## monoclinic SrCr₂Mn₂O₈ (strontium chromium manganese oxide) (space group C2/m, #12)
PBE+U results
a: 13.13 angstrom
cell length b: 3.024 angstrom
lattice parameter c: 9.403 angstrom
conventional unit-cell parameter β: 130.4 deg

## rhombohedral RuCoSi₄ (ruthenium cobalt silicide) (space group R3̄m, #166), at 1.5 GPa
r²SCAN results
a: 3.706 angstrom
lattice parameter c: 20.51 angstrom
density: 5.560 g cm⁻³
mean NN distance: 2.298 angstrom

## LiCo2GaO4 (space group C2/m), +3% biaxial strain in the (001) plane
GGA-PBEsol results
a: 11.33 angstrom
cell length b: 2.911 angstrom
lattice parameter c: 4.957 angstrom
density: 5.524 g cm⁻³
mean NN distance: 1.958 angstrom
d_min(Li–first shell): 2.111 angstrom

## monoclinic RuPtNi₂Ge₄ (ruthenium platinum nickel germanide) (space group Pm, #6)
GGA-PBEsol results
a: 5.369 angstrom
cell length b: 3.547 angstrom
lattice parameter c: 6.071 angstrom
density: 10.11 g cm⁻³
mean NN distance: 2.406 angstrom
conventional unit-cell parameter β: 90.34 deg

## M'-type yttrium orthotantalate, -1% uniaxial strain along [001]
GGA-PBEsol results
a: 5.116 angstrom
cell length b: 5.442 angstrom
lattice parameter c: 5.234 angstrom
density: 7.658 g cm⁻³
mean NN distance: 1.975 angstrom
d_min(Y–first shell): 2.265 angstrom
observed: YTaO4 (M' monoclinic, P2/c): density 7.55 g/cm³ (lightly doped phosphor); YTaO4 (P2/c): a = 5.109, c = 5.296 Å (powder, synchrotron X-ray diffraction, on the paper's own axes)

## wurtzite-derived magnesium germanium nitride
r²SCAN results
a: 5.497 angstrom
cell length b: 6.606 angstrom
lattice parameter c: 5.171 angstrom
density: 4.419 g cm⁻³
mean NN distance: 1.910 angstrom
observed: a = 5.494, b = 6.611, c = 5.166 Å (wurtzite-derived orthorhombic, powder, on the paper's own axes), density 4.41 g/cm³ (X-ray density, X-ray powder diffraction)

## hexagonal ordered W₀.₅Mo₀.₅SSe (space group P6̄m2, #187)
PBE+D3(BJ) results
a: 3.214 angstrom
lattice parameter c: 12.41 angstrom
density: 7.505 g cm⁻³
mean NN distance: 2.469 angstrom
d_min(Mo–first shell): 2.414 angstrom
distance from Mo to its farthest first-shell neighbor: 2.414 angstrom

## delafossite-type copper tantalum nitride, +2.4% biaxial strain in the (0001) plane
r²SCAN results
a: 3.218 angstrom
lattice parameter c: 17.22 angstrom
density: 8.790 g cm⁻³
mean NN distance: 1.916 angstrom
d_min(N–first shell): 1.848 angstrom
distance from N to its farthest first-shell neighbor: 1.848 angstrom
observed: unstrained CuTaN2 (R-3m): a = 3.136, c = 17.438 Å (293 K, diffraction)

## BaSi2 (space group P6/mmm), +1% uniaxial strain along [1-100]
GGA-PBEsol results
a: 4.127 angstrom
lattice parameter c: 5.005 angstrom
density: 4.388 g cm⁻³
mean NN distance: 2.728 angstrom
d_min(Ba–first shell): 3.440 angstrom
distance from Ba to its farthest first-shell neighbor: 3.467 angstrom
observed: unstrained BaSi2 (P6/mmm): a = 4.39, c = 4.83 Å (diffraction); unstrained BaSi2 (orthorhombic BaSi2 type, Pnma): density 3.54 g/cm³

## monoclinic InScO₃ (indium scandium oxide) (space group C2/m, #12), +1% biaxial strain in the (010) plane
GGA-PBE results
a: 12.22 angstrom
cell length b: 3.232 angstrom
lattice parameter c: 6.971 angstrom
density: 5.213 g cm⁻³
mean NN distance: 2.080 angstrom
d_min(Sc–first shell): 2.020 angstrom

## Cd2Zn3S3Se2 (space group R3m), -3% uniaxial strain along [0001]
r²SCAN results
a: 4.056 angstrom
lattice parameter c: 48.12 angstrom
density: 4.906 g cm⁻³
mean NN distance: 2.376 angstrom
d_min(Cd–first shell): 2.502 angstrom
distance from Cd to its farthest first-shell neighbor: 2.618 angstrom

## rhombohedral Bi₂RuFeO₆ (bismuth ruthenium iron oxide) (space group R3, #146), +1.6% uniaxial strain along [0001]
r²SCAN results
a: 5.605 angstrom
lattice parameter c: 13.94 angstrom
density: 8.815 g cm⁻³
mean NN distance: 2.076 angstrom
d_min(Fe–first shell): 1.973 angstrom
distance from Fe to its farthest first-shell neighbor: 2.133 angstrom